{"formula": "GeTiO4", "sg": "No. 186", "xc": "r2SCAN+D3(BJ)", "electron effective mass m* [m₀]": 4.17}
{"formula": "BaSn2S3", "sg": "No. 63", "xc": "GGA-PBEsol", "D_calc [g/cm^3]": 4.477, "average nearest-neighbor distance ⟨dNN⟩ [Å]": 2.781, "lattice constant a [Å]": 10.47, "lattice constant b [Å]": 11.10, "cell length c [Å]": 6.010, "mean distance d_avg of the 4 nearest atoms from the Sn site [Å]": 2.813, "expt.": "BaSn2S3 (β, orthorhombic): density 5.055 g/cm³ (powder, calculated from X-ray cell)"}
{"formula": "TlGaPAs", "sg": "No. 25", "case": "[001] axis strained uniaxially by -1%", "xc": "GGA-PBEsol", "mean atomic volume [A^3/atom]": 24.7}
{"formula": "ordered Ga0.75Al0.25N", "sg": "No. 6", "xc": "r2SCAN+D3(BJ)", "harmonic mean of the directional hole effective masses [m₀]": 0.641}
{"formula": "Sn2Ge2SSe3", "sg": "No. 6", "case": "at a pressure of 1 GPa", "xc": "rev-vdW-DF2", "distance from selenium to the furthest atom in its first coordination sphere [Å]": 2.811, "volumetric change [%]": -2.943}
{"formula": "LaScO3", "sg": "No. 140", "xc": "GGA-PBEsol", "computed bandgap [eV]": 3.23, "expt.": "LaScO3 (Pnma): band gap 6.0 eV (onset of optical conductivity)"}
{"formula": "InGaPAs", "sg": "No. 156", "xc": "GGA-PBEsol", "remark": "without LO-TO splitting", "highest phonon wavenumber at q = 0 (without LO–TO splitting) [cm⁻¹]": 317}
{"formula": "ZrSiC2", "sg": "No. 156", "case": "(0001) in-plane biaxial strain of +1.6%", "xc": "DFT-LDA", "electron effective mass m* [m₀]": 0.73}
{"formula": "Pt3NiSi8", "sg": "No. 65", "case": "at a pressure of 5 GPa", "xc": "GGA-PBEsol", "density of states within about 0.4 eV of the Fermi energy [states/eV per atom]": 0.293}
{"formula": "ordered Hf0.25Ti0.75Si", "sg": "No. 11", "case": "(001) in-plane biaxial strain of +3%", "xc": "GGA-PBE", "lattice constant a [Å]": 6.847, "lattice constant b [Å]": 3.794, "cell length c [Å]": 10.01, "D_calc [g/cm^3]": 5.547, "average nearest-neighbor distance ⟨dNN⟩ [Å]": 2.537, "shortest Si–X distance (X in the first shell) [Å]": 2.418}
{"formula": "TaC", "sg": "P63mc", "xc": "PET-OMat-S (machine-learned potential)", "arithmetic mean of the Voigt and Reuss shear moduli [GPa]": 55.33, "Young's modulus (Voigt–Reuss–Hill average) [GPa]": 153.0, "single-crystal elastic constant C11 [GPa]": 295.7, "single-crystal elastic constant C12 [GPa]": 184.3, "single-crystal elastic constant C13 [GPa]": 181.0, "single-crystal elastic constant C33 [GPa]": 272.3, "expt.": "TaC (B1, Fm-3m): shear modulus 220 GPa (300 K); TaC (face-centered cubic, Fm-3m): Young's modulus 537 GPa"}
{"formula": "β-BiF3", "xc": "HSE06@PBE", "computed bandgap [eV]": 6.55}
{"formula": "LaIrSi3", "sg": "I4mm", "case": "-2.25% biaxial strain in the (110) plane", "xc": "vdW-DF-cx", "mean atomic volume [A^3/atom]": 17.6, "expt.": "unstrained LaIrSi3 (I4mm): volume 17.99 Å³/atom (diffraction)"}
{"formula": "cubic K3Sb", "sg": "No. 225", "case": "at a pressure of 1 GPa", "xc": "PBE+D3", "lowest Γ-point phonon frequency excluding acoustic modes (imaginary reported as negative) [cm⁻¹]": 71.54}
{"formula": "Ba2Mn3Pd7O14", "sg": "C2/m", "xc": "r²SCAN", "net magnetic moment μ [μB per atom]": 0.19}
{"formula": "PbFCl", "sg": "No. 194", "case": "[0001] axis strained uniaxially by +1%", "xc": "GGA-PBE", "ε∞ (isotropic average)": 4.511, "polarization-averaged long-wavelength refractive index": 2.124, "birefringence (ne − no)": 0.005, "expt.": "unstrained PbFCl (matlockite, P4/nmm): refractive index 2.1 (at 589 nm)"}
{"formula": "wurtzite InN", "sg": "No. 186", "case": "applied [11-20]–[0001] shear of +2.25%", "xc": "PET-OMAD-S (machine-learned potential)", "remark": "without LO-TO splitting", "highest phonon wavenumber at q = 0 (without LO–TO splitting) [cm⁻¹]": 553, "expt.": "InN (F-43m): highest zone-centre phonon 457 cm⁻¹ (film, Raman scattering)"}
{"formula": "CsGeClI2", "sg": "No. 47", "xc": "GGA-PBE", "mean atomic volume [A^3/atom]": 39.2}
{"formula": "CdInAlO4", "sg": "R3m", "xc": "GGA-PBE", "harmonic mean of the directional hole effective masses [m₀]": 2.899, "arithmetic mean of the Voigt and Reuss shear moduli [GPa]": 39.57, "Young's modulus (Voigt–Reuss–Hill average) [GPa]": 108.9, "single-crystal elastic constant C11 [GPa]": 199.7, "single-crystal elastic constant C12 [GPa]": 106.1}
{"formula": "LaOH", "sg": "No. 70", "case": "at a pressure of 9 GPa", "xc": "GGA-PBE", "distance from hydrogen to the furthest atom in its first coordination sphere [Å]": 2.306, "volumetric change [%]": -8.774}
{"formula": "Li2NbPO6", "sg": "No. 146", "case": "in the Li2NbAsO6 lattice", "xc": "GGA-PBE", "computed minimum direct band gap [eV]": 2.831}
{"formula": "Ba2TiSnO6", "sg": "No. 139", "case": "in the Sr2TiSnO6 lattice", "xc": "r2SCANh", "computed bandgap [eV]": 4.80}
{"formula": "C15 ScAl2", "sg": "Fd-3m", "xc": "GGA-PBE", "formation energy per atom [eV/atom]": -0.49, "expt.": "formation enthalpy -141.6 kJ/mol (reaction calorimetry)"}
{"formula": "CdF2", "case": "sheet", "xc": "DFT-LDA", "electron effective mass m* [m₀]": 0.54}